| Crystal | Symmetry | System | Functional | Remark | Highest phonon wavenumber at q = 0 (without LO–TO splitting) [cm^-1] | measured |
|---|---|---|---|---|---|---|
| half-Heusler titanium cobalt antimonide | F-43m, No. 216 | under 4 GPa pressure | AM05 | doubtful: the differences between the cells may be largely numerical noise or rounding; without LO-TO splitting | 276 | TiCoSb (half-Heusler, F-43m) at ambient pressure: highest zone-centre phonon = 264 cm⁻¹ (300 K, Raman spectroscopy) |